Compound	Symmetry	System	Method	Remark	V/N [Å³/atom]	experiment
Zr4TaN4	I4/m	+3% biaxial strain in the (001) plane	r²SCAN	-	13.6	-
L12 LaSn3	Pm-3m	-	r²SCAN	-	27.6	volume = 27.17 Å³/atom (diffraction)
LaNi2Sb2	I4/mmm	-	PBEsol	-	20.0	-
monoclinic Ag2Mn	C2/m	-	PBEsol	-	15.8	-
tetragonal AgLa2Tb	I4/mmm	-	r²SCAN	-	30.9	-
rhombohedral Co2FeNi2	R3m	+0.75% biaxial strain in the (0001) plane	PBEsol	-	10.6	-
cubic ordered Ta0.25Nb0.75C	Pm-3m	-	r²SCAN	-	11.2	-
tetragonal Al2Co3	P4/mmm	-	SevenNet-0 (machine-learned potential)	-	11.6	-
orthorhombic O3SnSr	Imma	+2.4% uniaxial strain along [010]	r²SCAN	-	13.5	unstrained O3SnSr (Pnma): volume = 13.13 Å³/atom (diffraction)
hexagonal MoP2Re	P63/mmc	-	r²SCAN	-	14.2	-
tetragonal BaIrPtSi2	I-4m2	-	PBEsol	-	20.3	-
trigonal C3N3Nb2W4	P3m1	-	PET-OMat-S (machine-learned potential)	-	10.8	-
rhombohedral Cd6S2Se5Zn	R3m	-	PBEsol	-	26.4	-
cubic Pb3Se4Zn	P-43m	-	PET-OMat-S (machine-learned potential)	-	35.9	-
hexagonal BaCaHN	P63mc	-	PET-MAD-S 1.6 (machine-learned potential)	-	19.1	-
chalcopyrite P2SiZn	-	-1.6% biaxial strain in the (110) plane	PBEsol	-	18.3	-
Zr2Pt2Se5Te3	P3m1	-	rev-vdW-DF2	-	24.8	-
monoclinic BaMnP2V	C2	-	r²SCAN	doubtful	20.9	-
tetragonal CuNi2Sn	P4/mmm	-	r²SCAN+rVV10	-	12.8	CuNi2Sn (Fm-3m): volume = 13.05 Å³/atom (diffraction)
Ti3Ru2Ir	I4/mmm	+2.4% biaxial strain in the (001) plane	CHGNet 0.3.0 (machine-learned potential)	-	15.0	-
tetragonal Pb3Se2SnTe2	P4/mmm	-0.75% uniaxial strain along [110]	BLYP	-	35.0	-
rhombohedral S	R-3	-	r²SCAN+D3(BJ)	-	23.1	volume = 24.10 Å³/atom (diffraction)
tetragonal FeIr8	I4/mmm	+2% biaxial strain in the (001) plane	PBEsol	-	14.1	-
tetragonal CoFeGeV	P4mm	-	MACE-MPA-0 (machine-learned potential)	-	11.9	-
monoclinic CrP8Ti	C2	-	r²SCAN	doubtful	16.4	-
rhombohedral GeSbScSe4	R3m	+0.8% biaxial strain in the (0001) plane	rev-vdW-DF2	-	25.1	-
tetragonal C4CoHgN4Se4	I-4	-1.6% biaxial strain in the (001) plane	HSE06	-	24.4	unstrained C4CoHgN4Se4 (I-4): volume = 21.00 Å³/atom (213 K, diffraction)
rutile-type O2Si	-	-	PBEsol	-	8.0	volume = 7.75 Å³/atom (diffraction)
tetragonal LiLuO2	I41/amd	+0.75% biaxial strain in the (110) plane	HSE06	-	12.2	-
rhombohedral ordered GeS0.25Se0.5Te0.25	R3m	-	PBE0	-	23.9	-
monoclinic CoNi2Se4	C2/m	+1% biaxial strain in the (010) plane	r²SCAN	-	16.5	-
tetragonal Au2Ga2Sr	P4/nmm	-	PET-OMAD-S (machine-learned potential)	-	20.8	-